DFT results

orthorhombic GaLi2 (Cmcm), +2% axial strain in the [010] direction | r2SCAN+SOC | average DOS within approximately ±0.2 eV of the Fermi level 0.219 states/eV per atom | strain energy per atom 0.982 meV/atom | tension-positive uniaxial stress 0.930 GPa
rhombohedral FeLaO3, under biaxial strain of +2.4% in the (0001) plane, other dimensions fixed | PBEsol+SOC | average DOS within approximately ±0.2 eV of the Fermi level 0.536 states/eV per atom | largest local spin magnetic moment μ_spin 3.388 μ_B | max. abs. orbital moment on a single atom 0.057 μ_B; vs expt.: unstrained FeLaO3 (Pnma): ordered moment 4 μB (for Fe, 290 K, neutron powder diffraction)
InGa2N2As (Imm2), +1.5% biaxial strain in the (001) plane, other dimensions held | r2SCAN+D4 | average DOS within approximately ±0.2 eV of the Fermi level 0.105 states/eV per atom
Fe7Ga (I4/mmm), +1.5% biaxial strain in the (110) plane | r2SCAN+rVV10 | average DOS within approximately ±0.2 eV of the Fermi level 0.495 states/eV per atom | spin polarization near the Fermi level -36.19 % | largest local spin magnetic moment μ_spin 2.719 μ_B | strain energy per atom 1.887 meV/atom | half-trace of the in-plane stress tensor (compression negative) 1.985 GPa